Computed values

1. GaIn$_{2}$N$_{4}$Sc (Cmmm): DFT-HSE06 lattice constant a 6.390 Å, lattice constant b 8.947 Å, lattice constant c 3.220 Å, density 7.223 g/cm³, mean distance to the nearest neighbour 2.201 Å
2. kyanite (Al2SiO5) (P-1), +3% uniaxial strain along [010]: M05 calculated smallest direct gap 9.026 eV [expt.: unstrained Al2SiO5 (kyanite, P-1): band gap = 9.4 eV (300 K, normal-incidence specular reflectance)]
3. BCl$_{5}$GeH$_{3}$PSi (P2$_{1}$/m), at 1 gigapascals: r2SCAN-L electron effective mass 2.02 m_e
4. Ni3Co (P63/mmc), +1.2% biaxial strain in the (0001) plane: DFT-PBEsol volume 11 Å³/atom
5. Mg2PtPd3 (Cmmm), +2.25% biaxial strain in the (001) plane: DFT (LDA) density of states within about 0.2 eV of the Fermi level 0.428 states/eV per atom
6. Pb$_{2}$SSe (P4/mmm): revTPSS calculated smallest direct gap 0.291 eV [expt.: PbS0.5Se0.5 (alloy, Fm-3m): band gap = 0.33 eV (300 K)]
7. WNb3S7Te (Pm), +1.2% biaxial strain in the (001) plane: r2SCAN+rVV10 calculated band gap 0.0 eV
8. niobium(IV) oxide (NbO$_{2}$) (Fm$\bar{3}$m): PBEsol+DMFT largest lasting moment of a d shell in the paramagnet 0.898 μB, largest instantaneous moment of a d shell 1.482 μB
9. AlCoRuTa (Pmmm): DFT-PBEsol density of states within about 0.2 eV of the Fermi level 0.637 states/eV per atom, mean Fermi velocity 3.244 10⁵ m/s, spin polarisation near the Fermi level 36.52 %, largest spin moment on one atom 0.563 μB, magnetocrystalline anisotropy (positive for an easy axis) 0.044 meV/atom, magnetocrystalline anisotropy per volume (positive for an easy axis) 0.520 MJ/m³
10. Al$_{3}$AsInSb$_{3}$ (R3m): OFR2 hole mass (harmonic mean over directions) 0.161 m_e
11. CoScSi$_{2}$Ti (C2/m), under biaxial strain of +3% in the (100) plane, other dimensions fixed: SCAN+rVV10 density of states within about 0.2 eV of the Fermi level 0.583 states/eV per atom
12. MgCu2ZnO4 (Pmm2): r2SCAN+rVV10 (remark: doubtful: it includes the strain energy of another functional's geometry) formation energy -1.3 eV/atom
13. Fe$_{3}$Ta$_{2}$Zr (P4/mmm), +2.4% biaxial strain parallel to (001): EAM (force field) energy relative to the unstrained cell 6.361 meV/atom, mean in-plane stress, positive in tension 3.186 GPa
14. Al$_{4}$SiSnTe$_{2}$ (I$\bar{4}$): PET-OMat-S (machine-learned potential) volume 29 Å³/atom
15. AsBi$_{3}$Ga$_{3}$In (Amm2): BEEF-vdW volume 34 Å³/atom
16. In$_{4}$S$_{2}$SeTe (P1): r2SCAN+D3(BJ) hole mass (harmonic mean over directions) 0.317 m_e, energy relative to the Cm order with 50% unlike pairs -2.198 meV/atom
17. HgMn$_{3}$S$_{2}$Te$_{2}$ (R3m): DFT-PBEsol density 5.458 g/cm³, mean distance to the nearest neighbour 2.512 Å, lattice constant a 4.179 Å, lattice constant c 41.33 Å, mean distance from the Mn site to its 4 nearest neighbours 2.523 Å
18. Mo4CrMn3 (P4/mmm): DFT-PBEsol formation energy 0.1 eV/atom
19. NaLa2TaO6 (P21/c), +3% shear strain between [010] and [001]: DFT-r2SCAN (remark: doubtful) hole mass (harmonic mean over directions) 3.135 m_e
20. Ga$_{2}$In$_{2}$P$_{7}$Sc$_{3}$ (I4mm): DFT-r2SCAN formation energy -0.7 eV/atom
21. RhCo3Ni2Ga6 (I4/mmm): HISS density of states within about 0.4 eV of the Fermi level 0.204 states/eV per atom, spin polarisation near the Fermi level -2.08 %, largest spin moment on one atom 1.724 μB
22. S$_{2}$Se$_{4}$Sn$_{2}$Ti (P$\bar{3}$m1): r2SCAN+rVV10 density 5.098 g/cm³, mean distance to the nearest neighbour 2.619 Å, lattice constant a 3.706 Å, lattice constant c 18.22 Å, mean distance from the Sn site to its 6 nearest neighbours 2.682 Å
23. Au$_{5}$Ir (C2/m): DFT-r2SCAN volume 17 Å³/atom
24. Co$_{2}$NiPt$_{2}$ (Imm2), -0.75% biaxial strain parallel to (001): DFT-PBEsol lattice constant a 2.614 Å, lattice constant b 3.534 Å, lattice constant c 13.42 Å, density 15.19 g/cm³, mean distance to the nearest neighbour 2.459 Å, shortest distance from Ni to its first shell of neighbours 2.367 Å